Crystal & Space group & measured & Theory & Result \\
\hline
Rb$_{2}$CeBr$_{4}$Cl$_{2}$ & No. 12 & - & r²SCAN+rVV10 shifted to the HSE06 gap & RI (long-wavelength limit) 1.87; high-frequency dielectric constant 3.49; RI at 589 nm 1.97; optical birefringence (λ → ∞) 0.078; birefringence Δn at 589 nm 0.122; photon energy at which the direct absorption coefficient reaches 1 μm⁻¹ 2.83 eV \\
CsPbF$_{3}$ & No. 161 & CsPbF3 (Pm-3m): refractive index 1.599 (powder, at 589 nm, grain immersion) & r²SCAN shifted to the HSE06 gap+SOC & RI (long-wavelength limit) 1.71; high-frequency dielectric constant 2.92; RI at 589 nm 1.75; optical birefringence (λ → ∞) 0.000; birefringence Δn at 589 nm 0.002; Abbe number 25 \\